Simulation summary

When NbVF7 (space group Cmcm) is calculated with r²SCAN+U, the crystallographic density D_x is 3.69 g/cm³ and the formation energy ΔE_cp relative to the most competing phases is -25 meV atom⁻¹.
When La4MgO4Te3 (space group R-3m) is calculated with DFT-r2SCAN, the crystallographic density D_x is 6.11 g/cm³, the formation energy ΔE_cp relative to the most competing phases is 124 meV atom⁻¹ and the cohesive energy per atom is 5.80 eV atom⁻¹.
When Gd2Ir3Pt (space group R-3m, No. 166) is calculated with DFT-r2SCAN, the crystallographic density D_x is 16.51 g/cm³, the formation energy ΔE_cp relative to the most competing phases is 16 meV atom⁻¹, the cohesive energy per atom is 6.74 eV atom⁻¹ and the Fermi-level density of states is 0.63 per eV per atom.
When a (111) slab of Y3Al (space group Pm-3m, No. 221) is calculated with DFT-r2SCAN, the electron work function is 3.49 eV.
We ran DFT-r2SCAN on Cu3ZrF13 (space group Cm, No. 8) and found that its maximum local moment m_max is 1.24 μ_B and its μ_0M_s is 0.31 T.
We ran DFT-r2SCAN on Cu2CrSnSe4 (space group Pm) and found that its total magnetic moment per atom is 0.38 Bohr magnetons per atom.
We ran r²SCAN+U on FeCrO3 (space group R3c, No. 161) and found that its energy of the lowest non-ferromagnetic order relative to the ferromagnetic state is -140 meV per magnetic atom.
We ran r²SCAN+rVV10 on SrPtSc2S6 (space group P-1, No. 2) and found that its crystallographic density D_x is 3.90 g/cm³ and its cohesive energy per atom is 5.18 eV atom⁻¹.
When K2Ag2GeSe4 (space group Fddd, No. 70) is calculated with DFT-HSE06, the calculated direct band gap is 2.10 eV.
When KCo2F6 (space group P312) is calculated with r²SCAN+U, the crystallographic density D_x is 3.26 g/cm³ and the formation energy ΔE_cp relative to the most competing phases is 34 meV atom⁻¹.
We ran DFT-r2SCAN on ZrCuAl (space group Imma, No. 74) and found that its shear modulus G is 82 GPa and its elastic modulus is 202 GPa.
When K3NiF6 (space group I4/m, No. 87) is calculated with r²SCAN+U, the ΔH_f is -2.64 eV atom⁻¹.
When Mn2TaGa (space group Fm-3m, No. 225) is calculated with DFT-r2SCAN, the maximum local moment m_max is 3.13 μ_B, the μ_0M_s is 1.01 T, the absolute spin polarisation at the Fermi level is 6 % and the energy of the lowest non-ferromagnetic order relative to the ferromagnetic state is 60 meV per magnetic atom.
When SrPt2Hg2 (space group I4/mmm, No. 139) is calculated with DFT-PBE, the total magnetic moment per atom is 0.00 Bohr magnetons per atom.
When Cs2SF6 (space group Fm-3m, No. 225) is calculated with DFT-r2SCAN, the cell volume per atom is 20.3 Å³ per atom.
When CsInO2 (space group P4/nmm, No. 129) is calculated with r²SCAN+rVV10, the crystallographic density D_x is 5.87 g/cm³, the formation energy ΔE_cp relative to the most competing phases is 59 meV atom⁻¹ and the cohesive energy per atom is 3.97 eV atom⁻¹.
We ran DFT-HSE06 on MgSc2Se4 spinel and found that its calculated direct band gap is 2.03 eV. In the lab, MgSc2Se4 (Fd-3m) shows a band gap of 2.3 eV (powder, optical absorption).
We ran DFT-r2SCAN on CaGeF6 (space group R-3, No. 148) (NSP calculation) and found that its ΔH_f is -3.30 eV atom⁻¹.
We ran PBE+U on ilmenite-type NiMnO3 and found that its crystallographic density D_x is 5.39 g/cm³.
When AgIrF6 (space group R-3, No. 148) is calculated with DFT-r2SCAN, the crystallographic density D_x is 6.02 g/cm³, the formation energy ΔE_cp relative to the most competing phases is -52 meV atom⁻¹, the cohesive energy per atom is 3.51 eV atom⁻¹ and the Fermi-level density of states is 0.46 per eV per atom.
We ran DFT-PBE on Ta3Mo2CN2 (space group I4/mmm, No. 139) and found that its ΔH_f is -0.68 eV atom⁻¹.
We ran DFT-PBE on GaVO4 (space group I-4, No. 82) and found that its cell volume per atom is 20.9 Å³ per atom.
We ran DFT-r2SCAN on YbScS2 (space group R-3m, No. 166) and found that its shear modulus G is 63.2 GPa and its elastic modulus is 153 GPa.
When B33 ZrPt is calculated with r²SCAN, harmonic, the r2SCAN-calculated lowest optical vibrational frequency at Γ (minus sign for imaginary modes) is 89 cm⁻¹, the r2SCAN wavenumber of the highest optical mode at Γ excluding the non-analytical term is 191 cm⁻¹, the r2SCAN minimum phonon frequency ω_min over cell-doubling modes (< 0 if imaginary) is -18 cm⁻¹, the wavenumber of the largest imaginary mode at the r²SCAN level (written as negative, 0 if absent) is -18 cm⁻¹ and the highest phonon frequency calculated with r2SCAN is 225 cm⁻¹.